Simulation summary

[GFN1-xTB (tight binding)] ordered MoSe1.75S0.25 (R3m) (remark: doubtful: it relaxed to a cell whose proportions differ from the given one's by over 8%): E_mix (ref. MoS2 and MoSe2, both R3m) = -7.755 meV/atom
[LDA] CdI2-type hafnium disulfide, isolated sheet, 2-layer stack: hole conductivity effective mass (directional harmonic mean) = 0.241 m0
[r²SCAN] In3Al6CN8 (P1), intermediate defect pair (remark: doubtful: the reference from which the result counts may be unsound): energy of the pair relative to the two isolated defects = -0.219 eV
[PBE] Cr3GeN (P-421m): a-axis lattice constant = 5.294 Å, unit cell dimension c = 3.994 Å, crystal density = 7.197 g/cc, avg. NN distance r_NN = 2.046 Å, minimum distance between any two atoms = 1.926 Å [observed: a = 5.375, c = 4.012 Å (diffraction)]